First-principles data

Q: What does DFT (r2SCAN) give for zinc-blende SiGe?
A: The theoretical direct band gap is 2.107 eV.

Task: estimate the DFT-PBE result for hafnium orthosilicate (HfSiO4) (space group P63mc) (remark: doubtful).
Answer: theoretical direct band gap 4.788 eV

Task: estimate the PBE0 result for Ga3InTe4 (space group P3m1).
Answer: theoretical direct band gap 1.561 eV

Q: What does DFT-PBEsol give for Sc4GeO8 (space group C2/m) (at the lattice parameters of Ga4GeO8)?
A: The theoretical direct band gap is 3.724 eV.

Q: What does DFT-PBE give for TiO2 (space group Fd-3m) (+0.75% biaxial strain in the (001) plane)?
A: The theoretical direct band gap is 3.400 eV.
In experiments on unstrained TiO2 (anatase, I41/amd), the smallest direct gap is 3.5 eV.

Task: estimate the PBE0@PBE result for GaInSe2 (space group R3m) (at the lattice parameters of InGaS2).
Answer: theoretical direct band gap 2.167 eV

Task: estimate the TPSS result for TiSnPb2O6 (space group P4/mmm).
Answer: theoretical direct band gap 1.874 eV

Q: What does PBE0@PBE give for Ge2COS (space group Cc) ((001)-plane biaxial strain: +1.5%, cell clamped out of plane)?
A: The theoretical direct band gap is 3.140 eV.

Task: estimate the DFT-PBEsol result for Al2GaIn3N6 (space group P3m1) ((10-10)-plane biaxial strain: +1.5%, cell clamped out of plane) (remark: doubtful: the gap is so narrow that the bands may be crossed or inverted).
Answer: theoretical direct band gap 0.141 eV

Task: estimate the vdW-DF-C09 result for Ga4Al2P5Sb (space group Cm) (+0.8% biaxial strain in the (010) plane).
Answer: theoretical direct band gap 0.592 eV

Q: What does DFT-PBE give for t-lanthanum orthoniobate?
A: The theoretical direct band gap is 4.221 eV.
Measurements on LaNbO4 (C2/c) find an optical gap of 4.35 eV (from a fit that allows for excitons, at an unstated temperature, by diffuse reflectance, on a powder).

Task: estimate the DFT (LDA) result for GeSi2N4 (space group P21/m).
Answer: theoretical direct band gap 3.694 eV

Q: What does DFT-PBE give for SnHfSr2O6 (space group P4/m)?
A: The theoretical direct band gap is 4.093 eV.

Q: What does PBE0@PBE give for α-cadmium(II) sulfate (ε = -4.5% along [001], all other strain components zero)?
A: The theoretical direct band gap is 6.104 eV.

Q: What does HSE06@PBE give for cubic sodium tetrathiophosphate (ε_[111] = +1.5%, uniaxial)?
A: The theoretical direct band gap is 3.314 eV.
In the lab, unstrained Na3PS4 (P-421c) shows a band gap of 4.05 eV (powder, UV-vis diffuse reflectance).

Q: What does GLLB-SC give for ScGaO3 (space group R3c) (at 5 GPa)?
A: The theoretical direct band gap is 6.409 eV.

Task: estimate the GW (G0W0@LDA) result for rhombohedral barium titanium oxide (space group R3m).
Answer: theoretical direct band gap 4.324 eV
Experimentally, BaTiO3 (tetragonal, P4mm) has a smallest direct gap of 3.05 eV (single crystal, 298 K, from k^2 extrapolation, optical absorption edge).

Task: estimate the DFT (LDA) result for SnMg3O4 (space group Cm) (at the lattice parameters of Mg3ZnO4).
Answer: theoretical direct band gap 1.429 eV

Task: estimate the GW (G0W0@PBE) result for magnesite (MgCO3) (space group R-3c) (+3% biaxial strain in the (0001) plane).
Answer: theoretical direct band gap 8.480 eV

Q: What does GFN1-xTB (tight binding) give for WMoS4 (space group C2/m) ((100)-plane biaxial strain: +1%, cell clamped out of plane)?
A: The theoretical direct band gap is 1.958 eV.
Measurements on unstrained WMoS4 (alloy, P63/mmc) find a smallest direct gap of 1.85 eV (photoluminescence).

Task: estimate the hybrid DFT (HSE06) result for aluminum orthophosphate (AlPO4) (space group I-42m).
Answer: theoretical direct band gap 7.697 eV

Q: What does GW (G0W0@PBE) give for Al2GaInN4 (space group P3m1)?
A: The theoretical direct band gap is 2.129 eV.

Q: What does r²SCAN+rVV10 give for bismuth(III) telluride (Bi2Te3) (space group R-3m)?
A: The theoretical direct band gap is 0.666 eV.
In the lab, Bi2Te3 (R-3m) shows a smallest direct gap of 0.18 eV.

Task: estimate the PBE0@PBE result for Cs2GeCl6 (space group Fm-3m) (-1.5% biaxial strain in the (001) plane).
Answer: theoretical direct band gap 4.182 eV

Task: estimate the hybrid DFT (HSE06) result for wurtzite gallium(III) phosphide (at 1.5 gigapascals).
Answer: theoretical direct band gap 2.275 eV
In the lab, GaP (P63mc) shows a band gap of 2.19 eV (nanostructure, film, 10 K, photoluminescence excitation).

Q: What does HSE06@PBE give for MgNaBO3 (space group C2/c) (ε_[100] = +0.5%, uniaxial)?
A: The theoretical direct band gap is 5.337 eV.

Task: estimate the HSE06@PBE result for stannic bromide (SnBr4) (space group P21/c) (at 4 gigapascals).
Answer: theoretical direct band gap 3.253 eV

Q: What does B3LYP give for silver(I) sulfate (Ag2SO4) (space group Fddd) (at the lattice parameters of Na2SO4)?
A: The theoretical direct band gap is 3.461 eV.

Task: estimate the GW (G0W0@LDA) result for c-boron monophosphide.
Answer: theoretical direct band gap 4.315 eV
When BP (F-43m) is measured, the smallest direct gap is 4.25 eV (film, photo- and electroreflectance).

Task: estimate the DFT-PBE result for lead(II) pyrovanadate (Pb2V2O7) (space group Fd-3m).
Answer: theoretical direct band gap 0.267 eV

Q: What does hybrid DFT (HSE06) give for an isolated sheet of ScGeBiSe4?
A: The theoretical direct band gap is 1.646 eV.

Task: estimate the HSE06@PBE result for ZnLiAgS2 (space group I-4m2).
Answer: theoretical direct band gap 1.889 eV